Computed values

Calculations on tetragonal Mg2SSe (P4/mmm, No. 123) (+1.5% uniaxial strain along [110], other dimensions held) with r²SCAN yield a directional harmonic mean hole mass ⟨1/m_h*⟩⁻¹ of 0.458 m_0, a ΔE vs. the undeformed cell of 1.660 meV atom⁻¹ and a uniaxial stress (tension positive) of 1.887 GPa. Calculations on monoclinic Al8P7As (Cm, No. 8) (+2% biaxial strain in the (010) plane, other dimensions held) with PBEsol yield a mean distance to the closest neighbouring atom of 2.346 Å, a distance from aluminum to the closest atom in its first coordination shell of 2.408 Å and a first-shell Al bond distance (max.) of 2.670 Å. Calculations on orthorhombic TaRuCN (Pmm2, No. 25) (at 4 GPa) with revPBE yield an electronic density of states near the Fermi level (within about 0.2 eV) of 0.366 states/eV per atom and an average electron speed at the Fermi level of 2.642 10⁵ m/s. With PBE, we obtain for AuAlO2 (R3m) (at 4.5 GPa) a cell volume per atom of 11 A^3/atom. Calculations on monoclinic Cd7HgS8 (Cm, No. 8) (+2% biaxial strain in the (010) plane, other dimensions held) with PBEsol yield a calculated band gap of 0.7 eV. Calculations on cubic In2PAs (F-43m, No. 216) with r²SCAN yield a ρ of 5.142 g/cm3, a mean distance to the closest neighbouring atom of 2.585 Å and a unit-cell parameter a of 12.01 Å. Calculations on a sheet of Sc2BiSbSe4Te2 (+2% biaxial strain in its plane) with r²SCAN (remark: doubtful) yield an electron affinity χ of 3.4 eV. Calculations on orthorhombic InAgAu2Sn2 (Immm, No. 71) with PBEsol (remark: without LO-TO splitting) yield a highest Γ-point phonon frequency of 144 cm-1. Calculations on orthorhombic Ni2GeSi (Pmn21, No. 31) (+1% uniaxial strain along [010]) with PBEsol yield a unit-cell parameter a of 3.350 Å, a cell parameter along the b axis of 5.303 Å, a c of 5.631 Å, a ρ of 7.241 g/cm3, a mean distance to the closest neighbouring atom of 2.299 Å and a distance from germanium to the closest atom in its first coordination shell of 2.340 Å. With SevenNet-0 (machine-learned potential), we obtain for rhombohedral Mn2PCl (R-3m, No. 166) (remark: not the ground state) a Voigt–Reuss–Hill shear modulus of 12.26 GPa, a modulus of elasticity (Hill average) of 34.54 GPa, a second-order elastic constant C11 of 101.9 GPa, a second-order elastic constant C12 of 54.71 GPa, a second-order elastic constant C13 of 35.18 GPa and a second-order elastic constant C33 of 115.2 GPa. Calculations on tetragonal In4P2AsSb (P-4m2, No. 115) (at 8 GPa) with PBE+D4 yield a cell volume per atom of 26 A^3/atom. With PBE, we obtain for ε-FeSi a calculated band gap of 0.1 eV. Measurements on FeSi (P213) find a band gap of 0.06 eV (B20, approximate value). With r²SCAN, we obtain for hexagonal LaPt5 (P6/mmm, No. 191) (-0.8% uniaxial strain along [1-100]) a unit-cell parameter a of 5.394 Å, a c of 4.414 Å, a ρ of 16.54 g/cm3, a mean distance to the closest neighbouring atom of 2.765 Å, a distance from platinum to the closest atom in its first coordination shell of 2.697 Å and a first-shell Pt bond distance (max.) of 2.721 Å. As measured, unstrained LaPt5 (Cu5Ca type, P6/mmm) has a = 5.386, c = 4.378 Å. Calculations on trigonal InAlN2 (P3m1, No. 156) (+3% uniaxial strain along [0001], other dimensions held) with LDA yield an electron effective mass m* of 0.12 m_0. Calculations on monoclinic Ca3CoVO6 (C2/c, No. 15) with PBE+U yield a total magnetic moment per atom of 0.4 μ_B/atom. Calculations on hexagonal In2GaAlSe6 (P-6m2, No. 187) with HSE03 (remark: doubtful: the step to a band edge, which was taken from another method's bands, may not hold here) yield a calculated band gap of 0.0 eV. Calculations on tetragonal MoFeGa2Ge2 (P-4m2, No. 115) (+1.6% uniaxial strain along [100], other dimensions held) with PET-OMat-S (machine-learned potential) yield a ΔE vs. the undeformed cell of 1.661 meV atom⁻¹ and a uniaxial stress (tension positive) of 2.014 GPa. With PBEsol, we obtain for orthorhombic CoAl7 (Cmmm, No. 65) (remark: doubtful: the k-mesh, or the interpolation on it, may be too coarse) an electronic density of states near the Fermi level (within about 0.2 eV) of 0.380 states/eV per atom. With PBE, we obtain for TlTi5Se8 (C2/m) (at 1 GPa) a cell volume per atom of 21 A^3/atom. When TlTi5Se8 (C2/m) at ambient pressure is measured, the volume is 21.22 Å³/atom (diffraction). Calculations on a sheet of SnSSe with PBEsol yield a calculated E_g^dir of 0.854 eV. With MACE-MPA-0 (machine-learned potential), we obtain for tetragonal LiAgClBr (P4/mmm, No. 123) a bulk modulus of 32 GPa. Calculations on CsCl-type ScRu (+3% biaxial strain in the (111) plane) with PET-OMAD-S (machine-learned potential) (remark: without LO-TO splitting) yield a highest Γ-point phonon frequency of 224 cm-1. With PBE, we obtain for monoclinic BAl3N4 (C2/m, No. 12) a calculated E_g^dir of 3.188 eV. With PBE, we obtain for orthorhombic TiVCo2Si2 (Pmn21, No. 31) (+1.5% biaxial strain in the (001) plane) a first-shell V bond distance (max.) of 2.897 Å and a strain component in the direction normal to (001) of -1.121 %.